| Crystal | Space group | System | Method | Remark | Calculated band gap [eV] | observed |
|---|---|---|---|---|---|---|
| AsGaInN | #156 | (11-20) surface plane, film 7.4 angstroms in thickness | RPBE+D3 | - | 0.33 | - |
| cadmium telluride (CdTe) | - | - | rSCAN | - | 1.02 | band gap 1.44 eV (298 K) |
| indium gallium aluminum arsenide (In2Ga3AlAs6) | #8 | - | HSE06 hybrid DFT | - | 1.10 | - |
| sodium platinum arsenide (Na2PtAs2) | #63 | - | HSE06 hybrid DFT | - | 0.00 | - |
| yttrium sulfide (YS) | - | slab cut parallel to the (001) plane, t ≈ 11 Å, outermost Y atoms replaced with Sc | HSE06 hybrid DFT | - | 0.00 | - |
| rocksalt AlAs | - | (0 0 1) surface plane, film 13.1 angstroms in thickness | SCAN | - | 0.00 | bulk AlAs (cubic, F-43m): band gap 2.16 eV (indirect) |
| tetragonal BaO4W | - | - | DFT (PBE) | - | 4.64 | - |
| ordered InTe0.5S0.5 | - | 2D sheet | DFT (PBE) | - | 1.36 | - |
| NiAgCu2 | P4mm | (110) surface, 3.8 Å film | r2SCAN meta-GGA | - | 0.00 | - |
| wolframite-type ScTaO4 | P2/c | (010) surface, 11.3 Å film | r2SCAN+D3(BJ) | - | 4.54 | - |
| PtS3SeSn | #6 | 2D sheet, layer count 1 | HSE06@PBE | - | 2.02 | - |
| BrCrLiP | #156 | (11-20) surface plane, film 5.3 angstroms in thickness | HSEsol | - | 1.24 | - |
| r-BN | #160 | 2D sheet, 4L | DFT-LDA | - | 3.89 | BN (R3m): optical gap 6.15 eV (film, 1 layer, 4 K, deep-UV reflectance contrast) |
| gamma''-NbNi3 | - | (1 0 0) surface plane, film 7.2 angstroms in thickness | WC | - | 0.00 | - |
| 3R-MoSe2 | #160 | 2D sheet, layer count 1 | HSE06@PBE | - | 2.10 | MoSe2 (3-layer polytype, R3m): optical gap 1.4 eV (nanostructure, 2 layers, 4 K, photoluminescence) |
| ordered AlP0.5As0.5 | #160 | (11-20) surface plane, film 11.8 angstroms in thickness | HSE06@PBE | - | 1.75 | - |
| B4C4CaPb | #97 | - | HSE06 hybrid DFT | - | 0.72 | - |
| Cs4PbCl6 | R-3c | - | HSE06@PBE | - | 5.27 | optical gap 4.37 eV (optical absorption) |
| In2GaAl2P5 | Cm | - | DFT (PBEsol) | - | 1.49 | - |
| wurtzite-derived GeMgN2 | - | - | DFT (PBEsol) | - | 2.77 | GeMgN2 (Pna21): band gap 4.28 eV (film, optical transmittance) |
| titanium tantalum oxide (TiTaO4) | #14 | - | LDA+U | - | 0.00 | - |
| indium gallium aluminum arsenide (InGaAlAs3) | - | slab cut parallel to the (100) plane, ~8 Å thick ({100} of the parent tetragonal lattice) | HSE06@PBE | - | 1.61 | - |
| Re-Fe compound ReFe3 | #194 | (10-10) surface plane, film 8.7 angstroms in thickness | DFT (PBEsol) | doubtful | 0.00 | - |
| magnesium chloride (MgCl2) | #51 | 2D sheet, 3L | HSE06 hybrid DFT | - | 5.88 | bulk MgCl2 (R-3m): band gap 9.2 eV |
| C40 CrSi2 | #180 | (0001) surface plane, film 4.2 angstroms in thickness | HSE06 hybrid DFT | doubtful | 0.00 | bulk CrSi2 (C40, P6222): band gap 0.35 eV (thermal gap, resistivity and Hall effect) |
| ordered Zn0.25Cd0.75 | #71 | - | DFT (PBEsol) | - | 0.00 | - |
| Co-Ga compound CoGa2 | #123 | (0 0 1) surface plane, film 5.7 angstroms in thickness | DFT (PBE) | - | 0.00 | - |
| 2H-Te2W | #194 | 2D sheet, 2L | rev-vdW-DF2 | - | 1.06 | Te2W (1T' monolayer, Pmn21): band gap 0.06 eV (monolayer, film, doped, ARPES) |
| ordered GeS0.5Se0.5 | #11 | 2D sheet, 2L | HSE06@PBE | - | 1.60 | bulk GeS0.5Se0.5 (alloy, Pnma): band gap 1.28 eV (optical absorption) |
| As4Ca2GaLiSr2 | #8 | - | DFT (PBEsol) | doubtful: the gap is so narrow that the bands may be crossed or inverted | 0.10 | - |
| ordered Si0.5Sn0.5 | #216 | (1 1 0) surface plane, 6.4 Å film with H-terminated surfaces | HSE06@PBE | - | 2.04 | - |
| rocksalt NdO | - | (0 0 1) surface plane, film 5.0 angstroms in thickness | DFT (PBE) | - | 0.00 | bulk NdO (NaCl type, Fm-3m): band gap 0 eV (metallic, no gap) |